Relaxed structures from a DFT study of Cr on Sb's site in Sb2Se3 (Pnma)

They can include metastable forms and reference structures, such as a clean host or a free molecule. Learned potentials proposed many of the starting structures, and made any amorphous part.

A periodic cell (CrSb23Se36, charge -1, atomic moments summing to 3.3 μB), relaxed in r2SCAN+rVV10 with forces of up to 0.22 eV/Å left:
60
Lattice="0 0 -11.609 0 -11.9659 0 -12.0115 0 0" pbc="T T T"
Sb -4.288 -9.018 -11.367
Sb -4.286 -0.909 -11.346
Sb -4.288 -4.951 -11.102
Se -10.511 -5.04 -10.957
Se -10.441 -9.021 -10.947
Se -10.47 -1.073 -10.935
Se -6.709 -9.135 -10.35
Se -6.709 -0.787 -10.352
Se -6.663 -4.978 -10.062
Sb -11.653 -11.013 -9.619
Sb -11.7 -7.039 -9.629
Sb -11.723 -3.035 -9.626
Se -3.479 -10.947 -9.455
Se -3.51 -7.005 -9.395
Se -3.534 -2.923 -9.374
Se -9.527 -7.005 -8.051
Se -9.546 -3.024 -8.052
Se -9.487 -10.994 -8.038
Sb -5.586 -10.929 -7.797
Sb -5.633 -6.96 -7.819
Sb -5.668 -2.943 -7.783
Se -0.646 -8.996 -7.269
Se -0.656 -5.003 -7.266
Se -0.652 -1.003 -7.279
Se -4.446 -8.947 -6.431
Se -4.548 -4.942 -6.441
Se -4.457 -0.946 -6.429
Sb -10.26 -9.005 -6.241
Sb -10.27 -5.025 -6.239
Sb -10.268 -1.035 -6.245
Sb -1.745 -2.988 -5.359
Sb -1.737 -10.968 -5.333
Sb -1.749 -6.984 -5.346
Se -7.546 -10.973 -5.16
Se -7.595 -7.037 -5.132
Se -7.61 -2.933 -5.138
Se -11.359 -10.981 -4.292
Se -11.375 -6.99 -4.31
Se -11.371 -3.014 -4.317
Sb -6.509 -4.991 -3.784
Sb -6.411 -9.019 -3.72
Sb -6.428 -0.967 -3.724
Se -2.462 -8.97 -3.528
Se -2.522 -4.984 -3.545
Se -2.464 -1.007 -3.53
Se -8.629 -4.963 -2.222
Se -8.481 -9.182 -2.058
Sb -0.282 -8.944 -1.976
Sb -0.349 -4.965 -1.971
Sb -0.277 -0.991 -1.986
Se -8.494 -0.773 -2.042
Se -5.052 -10.949 -1.684
Se -5.411 -6.939 -1.518
Se -5.41 -2.998 -1.512
Se -1.425 -10.947 -0.607
Se -1.536 -6.965 -0.632
Se -1.535 -2.954 -0.634
Cr -7.39 -10.954 -0.5
Sb -7.781 -7.069 -0.425
Sb -7.779 -2.883 -0.423

A periodic cell (CrSb23Se36, atomic moments summing to 2.6 μB), relaxed in r2SCAN+rVV10 with forces of up to 0.24 eV/Å left:
60
Lattice="0 0 -11.609 0 -11.9659 0 -12.0115 0 0" pbc="T T T"
Sb -4.24 -8.978 -11.293
Sb -4.245 -0.943 -11.278
Sb -4.304 -4.954 -11.153
Se -10.446 -9.037 -10.962
Se -10.501 -5.039 -10.968
Se -10.474 -1.057 -10.952
Se -6.709 -9.158 -10.373
Se -6.713 -0.772 -10.365
Se -6.67 -4.982 -10.085
Sb -11.664 -11.013 -9.614
Sb -11.674 -7.04 -9.635
Sb -11.702 -3.038 -9.625
Se -3.474 -10.951 -9.422
Se -3.535 -7.02 -9.394
Se -3.556 -2.921 -9.376
Se -9.501 -10.994 -8.036
Se -9.519 -7.004 -8.044
Se -9.536 -3.019 -8.047
Sb -5.61 -10.933 -7.782
Sb -5.672 -6.96 -7.804
Sb -5.698 -2.957 -7.776
Se -0.649 -8.985 -7.27
Se -0.655 -5.001 -7.282
Se -0.655 -1.006 -7.277
Se -4.538 -4.95 -6.477
Se -4.458 -8.938 -6.431
Se -4.47 -0.958 -6.433
Sb -10.27 -9.003 -6.237
Sb -10.279 -5.016 -6.243
Sb -10.276 -1.031 -6.239
Sb -1.752 -6.976 -5.351
Sb -1.734 -10.963 -5.349
Sb -1.751 -2.982 -5.348
Se -7.525 -10.979 -5.18
Se -7.589 -7.04 -5.121
Se -7.601 -2.939 -5.128
Se -11.367 -10.98 -4.293
Se -11.385 -6.983 -4.305
Se -11.38 -3.012 -4.31
Sb -6.359 -9.012 -3.783
Sb -6.485 -4.99 -3.764
Sb -6.366 -0.975 -3.784
Se -2.476 -8.972 -3.535
Se -2.542 -4.982 -3.544
Se -2.477 -0.993 -3.534
Se -8.614 -4.968 -2.227
Se -8.414 -9.219 -2.058
Sb -0.3 -8.941 -1.989
Sb -0.373 -4.965 -1.977
Sb -0.302 -0.981 -1.974
Se -8.42 -0.738 -2.036
Se -5.205 -10.96 -1.6
Se -5.388 -6.942 -1.511
Se -5.391 -3.003 -1.504
Se -1.463 -10.937 -0.621
Se -1.539 -6.968 -0.624
Se -1.545 -2.947 -0.623
Cr -7.358 -10.954 -0.498
Sb -7.769 -7.061 -0.436
Sb -7.767 -2.893 -0.426

A periodic cell (CrSb23Se36, charge +2, atomic moments summing to 1.3 μB), relaxed in r2SCAN+rVV10 with forces of up to 0.11 eV/Å left:
60
Lattice="0 0 -11.609 0 -11.9659 0 -12.0115 0 0" pbc="T T T"
Sb -4.206 -8.972 -11.163
Sb -4.363 -4.987 -11.219
Sb -4.225 -1.004 -11.156
Se -10.417 -8.983 -10.974
Se -10.473 -4.988 -10.98
Se -10.449 -1.012 -10.962
Se -6.716 -9.204 -10.406
Se -6.722 -0.776 -10.395
Se -6.682 -5.008 -10.066
Sb -11.657 -10.964 -9.652
Sb -11.682 -2.987 -9.651
Sb -11.648 -6.983 -9.647
Se -3.473 -10.986 -9.357
Se -3.533 -7.07 -9.371
Se -3.576 -2.916 -9.352
Se -9.508 -10.967 -8.03
Se -9.504 -6.976 -8.042
Se -9.529 -2.987 -8.035
Sb -5.717 -6.974 -7.788
Sb -5.765 -2.999 -7.754
Sb -5.655 -10.961 -7.734
Se -0.681 -8.95 -7.274
Se -0.674 -4.973 -7.286
Se -0.687 -0.979 -7.28
Se -4.514 -4.978 -6.54
Se -4.478 -8.974 -6.403
Se -4.503 -1 -6.405
Sb -10.307 -8.972 -6.252
Sb -10.313 -0.995 -6.253
Sb -10.303 -4.988 -6.244
Sb -1.737 -10.943 -5.32
Sb -1.743 -6.957 -5.336
Sb -1.741 -2.972 -5.338
Se -7.551 -11.011 -5.192
Se -7.567 -2.989 -5.153
Se -7.554 -7.037 -5.135
Se -11.36 -10.956 -4.27
Se -11.383 -6.956 -4.277
Se -11.369 -3.001 -4.294
Sb -6.356 -9.039 -3.855
Sb -6.347 -1 -3.854
Sb -6.45 -5.005 -3.712
Se -2.483 -8.95 -3.519
Se -2.562 -4.967 -3.526
Se -2.479 -0.988 -3.523
Se -8.599 -4.987 -2.232
Se -8.388 -9.214 -2.081
Se -8.39 -0.787 -2.078
Sb -0.304 -8.937 -1.986
Sb -0.397 -4.959 -1.968
Sb -0.306 -0.977 -1.966
Se -5.206 -10.982 -1.715
Se -5.359 -6.964 -1.514
Se -5.375 -3.035 -1.509
Cr -7.307 -10.981 -0.599
Se -1.464 -10.926 -0.613
Se -1.524 -6.961 -0.594
Se -1.555 -2.926 -0.596
Sb -7.746 -7.085 -0.436
Sb -7.769 -2.913 -0.446

A periodic cell (CrSb23Se36, charge +3), relaxed in r2SCAN+rVV10 with forces of up to 0.10 eV/Å left:
60
Lattice="0 0 -11.609 0 -11.9659 0 -12.0115 0 0" pbc="T T T"
Sb -4.408 -4.011 -11.265
Sb -4.359 -11.947 -11.197
Sb -4.32 -8.03 -11.235
Se -10.078 -9.999 -11.119
Se -10.449 -5.96 -11.013
Se -10.477 -2.045 -11.05
Se -6.914 -11.709 -10.307
Se -6.901 -8.256 -10.334
Se -6.799 -4.066 -10.053
Sb -11.271 -11.922 -9.605
Sb -11.251 -8.056 -9.57
Se -3.527 -6.125 -9.476
Sb -11.511 -4.007 -9.489
Se -3.516 -9.989 -9.432
Se -3.603 -1.929 -9.444
Se -9.259 -7.917 -7.85
Sb -5.716 -6.02 -7.916
Se -9.405 -3.947 -7.876
Se -9.286 -0.009 -7.876
Sb -5.689 -9.953 -7.775
Sb -5.776 -1.973 -7.84
Se -0.667 -9.944 -7.417
Se -0.644 -6.01 -7.447
Se -0.679 -1.919 -7.434
Se -4.647 -4.007 -6.558
Se -4.583 -7.983 -6.396
Se -4.619 -0.001 -6.403
Sb -10.362 -1.946 -6.174
Sb -10.363 -9.942 -6.128
Sb -10.352 -5.976 -6.146
Sb -1.649 -11.912 -5.506
Sb -1.647 -7.972 -5.502
Sb -1.668 -3.946 -5.506
Se -7.537 -10.024 -5.106
Se -7.522 -2.03 -5.058
Se -7.535 -6.074 -5.021
Se -11.341 -11.882 -4.199
Se -11.306 -7.971 -4.22
Se -11.376 -3.966 -4.216
Se -2.644 -5.957 -3.767
Se -2.641 -1.963 -3.771
Se -2.682 -9.923 -3.719
Sb -6.438 -0.062 -3.663
Sb -6.465 -8.066 -3.638
Sb -6.377 -4.059 -3.614
Sb -0.618 -9.922 -2.115
Sb -0.588 -5.909 -2.132
Se -8.563 -4 -2.098
Sb -0.563 -1.939 -2.137
Se -8.443 -11.761 -1.879
Se -8.47 -8.288 -1.873
Se -5.241 -6 -1.545
Se -5.241 -2.023 -1.538
Se -5.462 -9.99 -1.404
Se -1.596 -11.928 -0.569
Se -1.543 -3.92 -0.629
Se -1.602 -7.909 -0.531
Sb -7.67 -6.05 -0.369
Sb -7.679 -1.97 -0.358
Cr -7.473 -9.981 -0.299

A periodic cell (CrSb23Se36, charge +3), relaxed in HSE06 with forces of up to 0.10 eV/Å left:
60
Lattice="0 0 -11.609 0 -11.9659 0 -12.0115 0 0" pbc="T T T"
Sb -4.308 -4.981 -11.293
Sb -4.18 -8.929 -11.129
Sb -4.155 -1.04 -11.087
Se -10.452 -8.976 -10.975
Se -10.489 -5.017 -11
Se -10.463 -1.046 -10.969
Se -6.732 -9.301 -10.523
Se -6.719 -0.674 -10.505
Se -6.669 -4.992 -10.179
Sb -11.605 -10.982 -9.656
Sb -11.615 -6.998 -9.632
Sb -11.63 -3.009 -9.638
Se -3.623 -7.058 -9.362
Se -3.531 -10.971 -9.312
Se -3.636 -2.934 -9.325
Se -9.534 -10.969 -7.999
Se -9.529 -6.973 -7.999
Se -9.542 -3.002 -8.003
Sb -5.708 -10.949 -7.779
Sb -5.767 -6.985 -7.756
Sb -5.805 -3.003 -7.747
Se -0.674 -8.95 -7.268
Se -0.674 -0.989 -7.275
Se -0.667 -4.974 -7.243
Se -4.558 -4.986 -6.561
Se -4.573 -8.968 -6.388
Se -4.609 -0.987 -6.391
Sb -10.339 -8.979 -6.248
Sb -10.325 -4.987 -6.23
Sb -10.341 -1.006 -6.244
Sb -1.732 -6.955 -5.357
Sb -1.731 -2.963 -5.364
Sb -1.724 -10.938 -5.34
Se -7.632 -10.983 -5.165
Se -7.563 -2.998 -5.1
Se -7.564 -7.018 -5.038
Se -11.396 -10.961 -4.293
Se -11.425 -6.95 -4.269
Se -11.417 -2.999 -4.291
Sb -6.336 -0.984 -4
Sb -6.338 -9.033 -3.943
Sb -6.36 -4.994 -3.687
Se -2.512 -8.957 -3.564
Se -2.595 -4.959 -3.586
Se -2.516 -0.968 -3.567
Se -8.501 -4.964 -2.175
Sb -0.405 -8.935 -1.981
Sb -0.507 -4.954 -1.998
Sb -0.412 -0.965 -1.972
Se -8.199 -9.352 -1.938
Se -8.194 -0.657 -1.935
Se -5.164 -11.014 -1.745
Se -5.313 -6.97 -1.478
Se -5.296 -3.006 -1.491
Cr -7.024 -11.012 -0.7
Se -1.516 -10.923 -0.595
Se -1.577 -6.966 -0.586
Se -1.592 -2.906 -0.577
Sb -7.686 -7.04 -0.42
Sb -7.65 -2.973 -0.43

A periodic cell (CrSb23Se36, charge +1, net moment 2 μB), relaxed in HSE06 with forces of up to 0.13 eV/Å left:
60
Lattice="0 0 -11.609 0 -11.9659 0 -12.0115 0 0" pbc="T T T"
Sb -4.245 -0.945 -11.273
Sb -4.293 -8.961 -11.233
Sb -4.343 -4.964 -11.179
Se -10.451 -9.019 -10.956
Se -10.486 -5.029 -10.954
Se -10.468 -1.034 -10.946
Se -6.739 -9.182 -10.378
Se -6.692 -0.782 -10.387
Se -6.673 -4.972 -10.105
Sb -11.624 -10.996 -9.609
Sb -11.628 -7.02 -9.621
Sb -11.635 -3.022 -9.612
Se -3.511 -10.946 -9.431
Se -3.58 -7.054 -9.416
Se -3.585 -2.928 -9.409
Se -9.508 -10.985 -8.008
Se -9.527 -7.003 -8.01
Se -9.529 -3.009 -8.004
Sb -5.603 -10.943 -7.774
Sb -5.698 -6.976 -7.79
Sb -5.685 -2.98 -7.806
Se -0.651 -8.972 -7.251
Se -0.64 -4.991 -7.271
Se -0.652 -1.006 -7.259
Se -4.475 -8.943 -6.45
Se -4.538 -4.98 -6.518
Se -4.484 -0.982 -6.45
Sb -10.3 -8.999 -6.238
Sb -10.297 -5.014 -6.237
Sb -10.301 -1.015 -6.241
Sb -1.712 -10.957 -5.337
Sb -1.725 -6.97 -5.344
Sb -1.724 -2.984 -5.341
Se -7.532 -10.971 -5.158
Se -7.564 -7.025 -5.122
Se -7.573 -2.936 -5.104
Se -11.375 -10.975 -4.295
Se -11.386 -6.985 -4.312
Se -11.38 -3.011 -4.318
Sb -6.37 -9.001 -3.792
Sb -6.486 -4.985 -3.755
Sb -6.408 -0.95 -3.782
Se -2.472 -8.965 -3.561
Se -2.523 -4.979 -3.557
Se -2.471 -1 -3.556
Se -8.573 -4.987 -2.204
Se -8.386 -9.193 -2.063
Sb -0.346 -8.951 -1.997
Sb -0.401 -4.971 -1.985
Sb -0.345 -0.986 -1.986
Se -8.401 -0.757 -2.032
Se -5.207 -10.973 -1.633
Se -5.388 -6.952 -1.505
Se -5.39 -3.006 -1.5
Se -1.466 -10.944 -0.624
Se -1.52 -6.974 -0.615
Se -1.525 -2.955 -0.613
Cr -7.344 -10.963 -0.526
Sb -7.755 -7.063 -0.451
Sb -7.742 -2.895 -0.418

A periodic cell (CrSb23Se36, net moment 3 μB), relaxed in HSE06:
60
Lattice="0 0 -11.609 0 -11.9659 0 -12.0115 0 0" pbc="T T T"
Sb -4.256 -8.981 -11.312
Sb -4.262 -0.929 -11.299
Sb -4.317 -4.95 -11.154
Se -10.457 -9.029 -10.944
Se -10.501 -5.036 -10.946
Se -10.484 -1.056 -10.937
Se -6.686 -9.153 -10.377
Se -6.691 -0.778 -10.371
Se -6.655 -4.981 -10.093
Sb -11.632 -11.014 -9.602
Sb -11.638 -7.033 -9.613
Sb -11.661 -3.042 -9.605
Se -3.501 -10.947 -9.454
Se -3.551 -7.017 -9.424
Se -3.573 -2.921 -9.407
Se -9.519 -10.995 -8.006
Se -9.528 -7.008 -8.015
Se -9.542 -3.019 -8.017
Sb -5.576 -10.932 -7.791
Sb -5.636 -6.956 -7.826
Sb -5.658 -2.959 -7.798
Se -0.636 -8.983 -7.258
Se -0.637 -5 -7.271
Se -0.639 -1.007 -7.263
Se -4.553 -4.952 -6.48
Se -4.471 -0.961 -6.451
Se -4.462 -8.938 -6.449
Sb -10.285 -9.006 -6.23
Sb -10.291 -5.02 -6.236
Sb -10.289 -1.038 -6.23
Sb -1.718 -10.959 -5.357
Sb -1.732 -6.976 -5.356
Sb -1.732 -2.977 -5.354
Se -7.519 -10.98 -5.161
Se -7.582 -7.035 -5.112
Se -7.594 -2.946 -5.115
Se -11.379 -10.981 -4.308
Se -11.392 -6.984 -4.319
Se -11.388 -3.014 -4.326
Sb -6.392 -9.006 -3.775
Sb -6.513 -4.994 -3.752
Sb -6.401 -0.985 -3.775
Se -2.47 -8.97 -3.565
Se -2.516 -4.981 -3.572
Se -2.469 -0.993 -3.565
Se -8.591 -4.969 -2.187
Se -8.398 -9.194 -2.044
Sb -0.341 -8.943 -2.004
Sb -0.399 -4.964 -1.989
Sb -0.342 -0.982 -1.991
Se -8.402 -0.765 -2.026
Se -5.229 -10.955 -1.579
Se -5.41 -6.946 -1.494
Se -5.41 -2.998 -1.486
Se -1.46 -10.941 -0.638
Se -1.525 -6.968 -0.639
Se -1.533 -2.952 -0.638
Cr -7.389 -10.955 -0.479
Sb -7.757 -7.061 -0.422
Sb -7.757 -2.898 -0.417

A periodic cell (CrSb23Se36, charge -1, net moment 4 μB), relaxed in HSE06:
60
Lattice="0 0 -11.609 0 -11.9659 0 -12.0115 0 0" pbc="T T T"
Sb -4.313 -9.032 -11.407
Sb -4.31 -0.893 -11.388
Sb -4.288 -4.95 -11.077
Se -10.466 -9.005 -10.923
Se -10.51 -5.039 -10.929
Se -10.484 -1.076 -10.918
Se -6.683 -9.114 -10.344
Se -6.68 -0.815 -10.343
Se -6.641 -4.978 -10.06
Sb -11.627 -11.015 -9.604
Sb -11.666 -7.031 -9.603
Sb -11.683 -3.043 -9.601
Se -3.505 -10.947 -9.5
Se -3.509 -6.983 -9.411
Se -3.528 -2.939 -9.396
Se -9.508 -10.997 -8.01
Se -9.54 -7.009 -8.018
Se -9.556 -3.024 -8.016
Sb -5.545 -10.928 -7.82
Sb -5.587 -6.945 -7.838
Sb -5.613 -2.954 -7.812
Se -0.631 -8.989 -7.252
Se -0.623 -4.998 -7.262
Se -0.633 -1.008 -7.262
Se -4.454 -0.945 -6.451
Se -4.445 -8.946 -6.449
Se -4.556 -4.94 -6.434
Sb -10.274 -9.012 -6.229
Sb -10.276 -5.029 -6.221
Sb -10.279 -1.041 -6.23
Sb -1.727 -6.977 -5.36
Sb -1.723 -2.983 -5.364
Sb -1.724 -10.965 -5.348
Se -7.547 -10.978 -5.145
Se -7.585 -7.032 -5.133
Se -7.599 -2.946 -5.132
Se -11.38 -10.98 -4.301
Se -11.382 -6.994 -4.323
Se -11.377 -3.012 -4.329
Sb -6.548 -4.995 -3.764
Sb -6.46 -9.009 -3.716
Sb -6.473 -0.982 -3.718
Se -2.446 -8.962 -3.565
Se -2.495 -4.982 -3.57
Se -2.452 -1.008 -3.563
Se -8.615 -4.967 -2.183
Se -8.496 -9.13 -2.06
Sb -0.322 -8.937 -1.992
Sb -0.379 -4.966 -1.982
Sb -0.322 -0.993 -1.996
Se -8.501 -0.829 -2.047
Se -5.031 -10.944 -1.676
Se -5.438 -6.95 -1.508
Se -5.434 -2.99 -1.5
Se -1.409 -10.946 -0.623
Se -1.526 -6.958 -0.647
Se -1.529 -2.963 -0.648
Cr -7.456 -10.956 -0.476
Sb -7.771 -7.076 -0.415
Sb -7.769 -2.884 -0.413

A periodic cell (CrSb23Se36, charge +3, net moment 2 μB), relaxed in HSE06:
60
Lattice="0 0 -11.609 0 -11.9659 0 -12.0115 0 0" pbc="T T T"
Sb -4.385 -4.992 -11.281
Sb -4.234 -8.984 -11.15
Sb -4.253 -0.997 -11.128
Se -10.429 -8.968 -10.949
Se -10.47 -4.978 -10.947
Se -10.45 -1.001 -10.941
Se -6.714 -9.218 -10.405
Se -6.722 -0.769 -10.397
Se -6.655 -5.012 -10.088
Sb -11.639 -10.955 -9.649
Sb -11.638 -6.972 -9.642
Sb -11.659 -2.975 -9.639
Se -3.494 -10.982 -9.37
Se -3.539 -7.093 -9.418
Se -3.583 -2.901 -9.392
Se -9.542 -10.956 -8.014
Se -9.535 -6.963 -8.015
Se -9.551 -2.978 -8.012
Sb -5.666 -6.994 -7.823
Sb -5.722 -2.997 -7.795
Sb -5.63 -10.966 -7.737
Se -0.687 -8.957 -7.281
Se -0.681 -4.975 -7.275
Se -0.687 -0.974 -7.282
Se -4.508 -4.984 -6.577
Se -4.498 -8.988 -6.39
Se -4.526 -1.001 -6.392
Sb -10.342 -8.96 -6.263
Sb -10.344 -0.985 -6.254
Sb -10.335 -4.972 -6.245
Sb -1.698 -10.947 -5.308
Sb -1.704 -6.973 -5.324
Sb -1.7 -2.964 -5.33
Se -7.57 -11.005 -5.182
Se -7.543 -7.039 -5.115
Se -7.555 -2.994 -5.134
Se -11.35 -10.951 -4.277
Se -11.37 -6.948 -4.279
Se -11.36 -2.993 -4.291
Sb -6.397 -0.985 -3.855
Sb -6.409 -9.049 -3.843
Sb -6.476 -5 -3.705
Se -2.513 -4.971 -3.551
Se -2.46 -8.959 -3.529
Se -2.461 -0.984 -3.535
Se -8.58 -4.993 -2.195
Se -8.37 -0.791 -2.05
Se -8.373 -9.216 -2.049
Sb -0.321 -8.95 -1.975
Sb -0.401 -4.966 -1.964
Sb -0.331 -0.982 -1.964
Se -5.197 -10.969 -1.781
Se -5.369 -6.976 -1.491
Se -5.38 -3.03 -1.494
Cr -7.271 -10.984 -0.596
Se -1.468 -10.935 -0.625
Se -1.527 -6.972 -0.62
Se -1.552 -2.935 -0.622
Sb -7.741 -7.088 -0.424
Sb -7.757 -2.922 -0.44

A periodic cell (CrSb23Se36, charge +3), relaxed in HSE06 with forces of up to 0.12 eV/Å left:
60
Lattice="0 0 -11.609 0 -11.9659 0 -12.0115 0 0" pbc="T T T"
Sb -4.441 -4.004 -11.271
Sb -4.375 -11.945 -11.176
Sb -4.344 -8.03 -11.228
Se -10.084 -9.993 -11.069
Se -10.472 -5.954 -10.985
Se -10.498 -2.035 -11.017
Se -6.891 -11.712 -10.298
Se -6.887 -8.256 -10.333
Se -6.784 -4.069 -10.071
Sb -11.26 -11.919 -9.596
Sb -11.235 -8.049 -9.564
Se -3.57 -6.131 -9.473
Sb -11.483 -4 -9.476
Se -3.546 -9.981 -9.433
Se -3.638 -1.924 -9.43
Se -9.26 -7.927 -7.855
Sb -5.705 -6.025 -7.91
Se -9.4 -3.948 -7.871
Se -9.302 -0.006 -7.867
Sb -5.674 -9.963 -7.781
Sb -5.758 -1.976 -7.847
Se -0.66 -9.939 -7.394
Se -0.638 -6.012 -7.433
Se -0.668 -1.909 -7.415
Se -4.663 -4.007 -6.567
Se -4.603 -7.991 -6.422
Se -4.645 -0.005 -6.42
Sb -10.36 -5.986 -6.172
Sb -10.366 -1.948 -6.194
Sb -10.381 -9.946 -6.134
Sb -1.632 -11.911 -5.494
Sb -1.632 -7.963 -5.495
Sb -1.639 -3.947 -5.494
Se -7.515 -10.026 -5.119
Se -7.503 -2.038 -5.059
Se -7.508 -6.097 -5.015
Se -11.344 -11.877 -4.217
Se -11.314 -7.971 -4.242
Se -11.367 -3.983 -4.222
Se -2.618 -5.938 -3.771
Se -2.601 -1.975 -3.776
Se -2.661 -9.917 -3.743
Sb -6.472 -0.054 -3.667
Sb -6.482 -8.096 -3.631
Sb -6.42 -4.062 -3.625
Sb -0.652 -9.912 -2.12
Sb -0.608 -5.898 -2.132
Se -8.539 -3.994 -2.082
Sb -0.572 -1.942 -2.139
Se -8.426 -11.749 -1.873
Se -8.44 -8.304 -1.864
Se -5.244 -6.003 -1.528
Se -5.249 -2.021 -1.532
Se -5.443 -9.993 -1.381
Se -1.538 -3.914 -0.652
Se -1.591 -11.931 -0.616
Se -1.632 -7.901 -0.585
Sb -7.653 -6.051 -0.378
Sb -7.661 -1.956 -0.375
Cr -7.464 -9.98 -0.281

A periodic cell (CrSb23Se36, charge +3), relaxed in HSE06:
60
Lattice="0 0 -11.609 0 -11.9659 0 -12.0115 0 0" pbc="T T T"
Sb -4.44 -8.029 -11.262
Sb -4.458 -11.939 -11.242
Sb -4.402 -4.011 -11.168
Se -10.169 -9.99 -11.075
Se -10.455 -5.962 -10.994
Se -10.468 -2.025 -11.009
Se -6.887 -11.821 -10.234
Se -6.883 -8.163 -10.24
Se -6.753 -4.055 -10.006
Sb -11.33 -11.942 -9.581
Sb -11.321 -8.022 -9.581
Se -3.588 -9.986 -9.48
Sb -11.509 -3.995 -9.494
Se -3.567 -6.079 -9.444
Se -3.607 -1.95 -9.446
Se -9.338 -11.949 -7.884
Se -9.333 -7.933 -7.875
Sb -5.678 -5.998 -7.872
Se -9.411 -3.943 -7.924
Sb -5.654 -9.96 -7.782
Sb -5.712 -1.98 -7.839
Se -0.652 -5.992 -7.456
Se -0.667 -1.93 -7.455
Se -0.67 -9.938 -7.401
Se -4.666 -3.985 -6.481
Se -4.587 -11.959 -6.43
Se -4.586 -7.991 -6.398
Sb -10.364 -5.963 -6.2
Sb -10.369 -1.95 -6.216
Sb -10.378 -9.939 -6.147
Sb -1.62 -11.913 -5.48
Sb -1.632 -7.961 -5.485
Sb -1.643 -3.95 -5.458
Se -7.54 -10.053 -5.036
Se -7.555 -6.104 -5.039
Se -7.561 -2.012 -5.037
Se -11.294 -11.911 -4.266
Se -11.288 -7.935 -4.28
Se -11.331 -3.948 -4.265
Se -2.565 -9.928 -3.737
Se -2.564 -5.947 -3.734
Sb -6.482 -4.077 -3.686
Se -2.559 -1.948 -3.74
Sb -6.463 -8.092 -3.613
Sb -6.458 -0.072 -3.617
Sb -0.521 -9.915 -2.098
Sb -0.511 -5.919 -2.1
Se -8.575 -4.026 -2.103
Sb -0.499 -1.929 -2.107
Se -8.476 -11.857 -1.903
Se -8.491 -8.198 -1.919
Se -5.287 -5.993 -1.546
Se -5.256 -2.04 -1.515
Se -5.406 -10.002 -1.442
Se -1.553 -11.901 -0.65
Se -1.511 -3.918 -0.664
Se -1.529 -7.924 -0.633
Sb -7.66 -6.071 -0.382
Sb -7.654 -1.998 -0.36
Cr -7.624 -10.006 -0.295

A periodic cell (CrSb23Se36, charge +3), relaxed in DD-RSH-CAM:
60
Lattice="0 0 -11.609 0 -11.9659 0 -12.0115 0 0" pbc="T T T"
Sb -4.17 -8.938 -11.172
Sb -4.361 -4.965 -11.247
Sb -4.248 -0.983 -11.105
Se -10.449 -8.963 -10.941
Se -10.47 -4.985 -10.94
Se -10.443 -0.998 -10.937
Se -6.665 -9.227 -10.43
Se -6.771 -0.714 -10.44
Se -6.666 -4.987 -10.087
Sb -11.663 -10.949 -9.665
Sb -11.668 -6.965 -9.642
Sb -11.66 -2.97 -9.642
Se -3.542 -7.051 -9.382
Se -3.588 -2.908 -9.369
Se -3.479 -10.962 -9.348
Se -9.551 -10.95 -8.037
Se -9.547 -6.979 -8.035
Se -9.545 -2.975 -8.021
Sb -5.634 -10.943 -7.753
Sb -5.689 -6.955 -7.808
Sb -5.728 -2.981 -7.75
Se -0.714 -8.965 -7.288
Se -0.689 -4.978 -7.286
Se -0.699 -0.988 -7.284
Se -4.544 -4.967 -6.511
Se -4.538 -8.949 -6.369
Se -4.527 -0.971 -6.4
Sb -10.352 -8.964 -6.272
Sb -10.326 -4.983 -6.253
Sb -10.338 -0.989 -6.255
Sb -1.711 -10.964 -5.309
Sb -1.716 -6.98 -5.32
Sb -1.704 -2.989 -5.329
Se -7.58 -11.027 -5.21
Se -7.593 -3.009 -5.16
Se -7.607 -7.056 -5.128
Se -11.357 -10.96 -4.271
Se -11.369 -6.964 -4.278
Se -11.351 -3.002 -4.296
Sb -6.414 -9.05 -3.905
Sb -6.366 -1.024 -3.89
Sb -6.499 -5.018 -3.737
Se -2.468 -8.966 -3.524
Se -2.519 -4.975 -3.534
Se -2.469 -1.007 -3.525
Se -8.599 -5.006 -2.194
Sb -0.315 -8.96 -1.972
Sb -0.38 -4.977 -1.969
Sb -0.321 -1.003 -1.957
Se -8.317 -0.737 -2.034
Se -8.323 -9.306 -1.944
Se -5.194 -10.982 -1.738
Se -5.347 -6.959 -1.5
Se -5.371 -3.03 -1.514
Cr -7.133 -10.986 -0.645
Se -1.503 -10.957 -0.645
Se -1.539 -6.977 -0.623
Se -1.556 -2.958 -0.614
Sb -7.747 -2.916 -0.478
Sb -7.695 -7.071 -0.395
